First-principles data

When SrScGa8 in C2/m is calculated with PET-OMat-S (machine-learned potential), the V/N is 20.4 A^3/atom. We ran PW91 on rhombohedral Co$_3$NiSi$_4$ in R3 (-3% [1-100] uniaxial strain) and found that its computed E$_g$ is 0.00 eV. In the lab, unstrained BaMnO3 (β, hexagonal, P63/mmc) shows a density of 6.07 g/cm³ (pycnometry). When rhombohedral BaMnO$_3$ in R3m (+1.5% equibiaxial strain in (0001)) is calculated with r2SCAN, the a-axis lattice constant is 5.751 Å, the lattice constant c is 20.78 Å, the volumetric mass density is 6.034 g/cc, the average nearest-neighbor distance is 2.101 Å, the minimum first-shell distance around Ba is 2.875 Å and the longest Ba–neighbour distance in the first coordination sphere is 2.964 Å. When orthorhombic Cs$_2$Pb$_2$Br$_3$I$_3$ in Pmmm (at 0.5 gigapascals) is calculated with PBE, the electron band mass is 0.14 m₀. We ran PBE+D3(BJ) on tetragonal Ga$_2$SbBi in P4mm (at 6 gigapascals) and found that its V/N is 22.2 A^3/atom. When monoclinic Co$_2$AgCu$_3$ in Pm is calculated with RPBE, the magnetic moment per atom is 0.56 Bohr magnetons per atom. In experiments on unstrained TiO2 (rutile, P42/mnm), the smallest direct gap is 3.2 eV. We ran HSE06 on rutile TiO$_2$ in P4$_2$/mnm (+3% [110] uniaxial strain) and found that its computed lowest direct bandgap is 3.334 eV. When orthorhombic BeCo$_2$O$_3$ in Imm2 (-1% equibiaxial strain in (001)) is calculated with PBE, the longest O–neighbour distance in the first coordination sphere is 1.702 Å and the lattice strain perpendicular to the (001) planes is 1.376 %. In the lab, Si (Fd-3m) shows a band gap of 1.1 eV (diamond cubic). When c-Si is calculated with HSE03, the computed E$_g$ is 1.00 eV. We ran PBEsol on cubic CaMgGe in F-43m and found that its bulk modulus B$_0$ is 44 GPa. When cubic AlCNi$_3$ in Pm-3m (+4.5% [110] uniaxial strain) is calculated with rev-vdW-DF2, the mean density of states in a window of roughly ±0.2 eV centred on E$_F$ is 0.428 states/eV per atom. We ran PBEsol on tetragonal Ta$_2$CoCu in P4/mmm and found that its V/N is 14.2 A^3/atom. We ran PBE on a free-standing 2D crystal of BiSbI$_6$ (uniaxial Δa/a$_0$ = +1%, with a the shortest lattice vector) and found that its EA is 4.05 eV. We ran PBE on orthorhombic MgSO$_4$ in Cmcm ([010]–[100] shear strain: +3.6%) (remark: doubtful) and found that its hole effective mass (harmonic mean over directions) is 2.232 m₀. When hexagonal CuFe in P-6m2 is calculated with SevenNet-0 (machine-learned potential), the V/N is 12.1 A^3/atom. When monoclinic CoPd$_2$NiGe$_4$ in Pm is calculated with PBE, the mean density of states in a window of roughly ±0.2 eV centred on E$_F$ is 0.309 states/eV per atom.